Simulation summary

Compound; Space group; System; Method; Remark; Result; experiment
GeSi11; C2, No. 5; -; r²SCAN; -; calculated min. direct gap 0.883 eV; -
rock-salt LaTe; Fm-3m; -; LDA; without LO-TO splitting; highest optical phonon frequency at Γ 159 1/cm; -
Sr2RuNbO6; C2/m; +1.6% biaxial strain in the (001) plane, other dimensions held; GGA-PBEsol; -; "electronic density of states near the Fermi level (within about 0.2 eV) 0.338 states/eV per atom; degree of spin polarisation around E_F -75.12 %; largest on-site spin moment 0.754 μ_B; E_strained − E_unstrained 7.266 meV atom⁻¹; average in-plane stress (σ_xx + σ_yy)/2 (tensile > 0) 6.107 GPa"; -
Hf2NbTiO8; P-42m, No. 111; -; MACE-MPA-0 (machine-learned potential); -; lowest zone-centre optic mode frequency (negative when imaginary) 89.84 1/cm; -
SbIn2Bi3; P-6m2; +3% biaxial strain in the (10-10) plane; GGA-PBE; -; cell volume per atom 32.8 A^3/atom; -
RbCdF3; Pm-3m; -2.25% biaxial strain in the (110) plane, other dimensions held; RPBE; -; electron effective mass m* 0.44 m_0; -
ordered In0.5Ga0.5P; P3m1, No. 156; under biaxial strain of -1.2% in the (0001) plane; r²SCAN; without LO-TO splitting; highest optical phonon frequency at Γ 364 1/cm; unstrained In0.5Ga0.5P (alloy, F-43m): highest zone-centre phonon 372 cm⁻¹ (infrared transmission)
Si2GeO6; C222, No. 21; under biaxial strain of -1.5% in the (100) plane; GGA-PBEsol; -; calculated energy band gap 4.49 eV; -
ordered In0.5Ga0.5Se0.5Te0.5; P-6m2, No. 187; -; LDA; -; formation energy per atom -0.34 eV per atom; -
ordered Zr0.5Ti0.5N; R-3m, No. 166; -; GGA-PBEsol; -; cell volume per atom 10.6 A^3/atom; -
Ru3Al4; Cm, No. 8; -; WC; -; electronic density of states near the Fermi level (within about 0.2 eV) 0.556 states/eV per atom; -
tetrataenite (NiFe); -; under an applied pressure of 10 GPa; PET-OMat-S (machine-learned potential); -; cell volume per atom 10.1 A^3/atom; NiFe (P4/mmm) at ambient pressure: volume 11.49 Å³/atom (diffraction)
Na3NbO8; I-42m, No. 121; -; GGA-PBE; doubtful; directionally averaged hole effective mass (harmonic mean) 5.683 m_0; -
CrI3 (chromic iodide); -; two-dimensional (2D) nanosheet; GGA-PBE; -; largest on-site spin moment 2.781 μ_B; -
Fe2MnPt3Ni2; Pmmm, No. 47; -; GGA-PBE; doubtful: it includes the strain energy of another functional's geometry; formation energy per atom -0.20 eV per atom; -
Ga2BiI; P3m1, No. 156; -; rev-vdW-DF2; doubtful: it includes the strain energy of another functional's geometry; formation energy per atom -0.14 eV per atom; -
ordered Cs3Cd0.5Zn0.5Br5; I-42m, No. 121; under biaxial strain of +3% in the (001) plane; GGA-PBE; -; "a 10.19 Å; lattice parameter c 15.33 Å; volumetric mass density 3.705 g/cm3; average distance from each atom to its closest neighbor 3.047 Å; minimum first-shell coordination distance d_min of Br 2.441 Å; longest Br bond length in the first coordination shell 4.618 Å"; -
Ba2ScTaO6; P4/mmm, No. 123; -; GGA-PBEsol; -; calculated energy band gap 1.09 eV; Ba2ScTaO6 (Fm-3m): band gap 4.66 eV (powder, diffuse reflectance)
InScN2; P3m1; -; GGA-PBEsol; -; cell volume per atom 14.6 A^3/atom; -
Rb4Pd3Ni3S8; C2; +2% biaxial strain in the (001) plane; HSE06; -; calculated min. direct gap 2.433 eV; -
Cd3HgTe4; P-43m; at 8 GPa; GGA-PBEsol; -; "a 6.213 Å; volumetric mass density 7.259 g/cm3; average distance from each atom to its closest neighbor 2.688 Å; minimum first-shell coordination distance d_min of Hg 2.704 Å; longest Hg bond length in the first coordination shell 2.704 Å; ΔV/V_0 -12.75 %"; -
PdNi3; Cmmm; -1.2% biaxial strain in the (100) plane; MACE-MPA-0 (machine-learned potential); -; cell volume per atom 12.0 A^3/atom; -
Al3As2Sb; Imm2, No. 44; -; GGA-PBE; -; lowest zone-centre optic mode frequency (negative when imaginary) 74.83 1/cm; -
MgO; F-43m; -; GGA-PBE; "doubtful; without LO-TO splitting"; highest optical phonon frequency at Γ 468 1/cm; MgO (rocksalt, Fm-3m): highest zone-centre phonon 396 cm⁻¹ (single crystal, 300 K, infrared spectroscopic ellipsometry)